{"compound": "15R-ZnS", "space_group": "R3m", "system": "-1.5% uniaxial strain along [1-100]", "method": "PET-OMAD-S (machine-learned potential)", "volume per atom [Å^3/atom]": 19.1, "experiment": "unstrained ZnS (15-layer polytype, R3m): volume = 19.85 Å³/atom (diffraction)"}
{"compound": "VAl2", "space_group": "Cmmm", "method": "r²SCAN", "volume per atom [Å^3/atom]": 14.4}
{"compound": "tantalum trialuminide", "space_group": "P63/mmc", "method": "PBEsol", "remark": "doubtful", "average DOS within approximately ±0.2 eV of the Fermi level [states/eV per atom]": 0.420}
{"compound": "Ga2O3", "space_group": "Pnnm", "method": "r²SCAN", "density [g/cm3]": 4.315, "nearest-neighbor distance averaged over all atoms [Å]": 1.797, "unit cell dimension a [Å]": 4.631, "b lattice parameter [Å]": 9.966, "unit-cell parameter c [Å]": 3.126, "average distance from the Ga site to its 4 nearest neighbors [Å]": 1.846, "experiment": "Ga2O3 (alpha, R-3c): density = 6.44 g/cm³"}
{"compound": "Hf2VPt", "space_group": "Fm-3m", "method": "PBEsol", "magnetization M [μB per atom]": 0.25}
{"compound": "RbIBr2", "space_group": "P63/mmc", "method": "HISS", "remark": "without LO-TO splitting", "top zone-centre optical mode [cm-1]": 210}
{"compound": "PtPdGe", "space_group": "P4/nmm", "method": "r²SCAN", "c-axis resistivity–mean free path product [10⁻¹⁶ Ω m²]": 57.47}
{"compound": "NbHfLaO6", "space_group": "P-31c", "system": "+0.5% equibiaxial strain in (0001)", "method": "SevenNet-l3i5+D3(BJ) (machine-learned potential)", "volume per atom [Å^3/atom]": 14.4}
{"compound": "Bi2S2Te", "space_group": "C2/m", "method": "PET-OMAD-S+D3(BJ) (machine-learned potential)", "volume per atom [Å^3/atom]": 26.5}
{"compound": "PtSnSe", "space_group": "Pca21", "method": "rev-vdW-DF2", "volume per atom [Å^3/atom]": 21.8}
{"compound": "NiPt2CoFe2", "space_group": "P4mm", "method": "MS1", "average DOS within approximately ±0.2 eV of the Fermi level [states/eV per atom]": 0.721, "spin polarisation near the Fermi level [%]": -52.38, "largest single-site spin moment (m_max) [Bohr magnetons]": 3.146}
{"compound": "La2PtPdP2", "space_group": "P-6m2", "method": "LDA (VWN)", "average DOS within approximately ±0.2 eV of the Fermi level [states/eV per atom]": 0.353}
{"compound": "Cu2AgSbS4", "space_group": "I-42m", "method": "SevenNet-l3i5 (machine-learned potential)", "remark": "without LO-TO splitting", "top zone-centre optical mode [cm-1]": 318}
{"compound": "ScSbFe2O6", "space_group": "R3", "method": "PBEsol+SOC", "remark": "not the ground state", "calculated bandgap [eV]": 0.00}
{"compound": "Zn2Mg2Ba", "space_group": "C2/m", "method": "LAK", "average DOS within approximately ±0.2 eV of the Fermi level [states/eV per atom]": 0.650}
{"compound": "spinel zinc gallate", "space_group": "Fd-3m", "system": "ε_[111] = -1%, uniaxial", "method": "LC-ωPBE", "calculated direct gap Eg,dir [eV]": 10.10}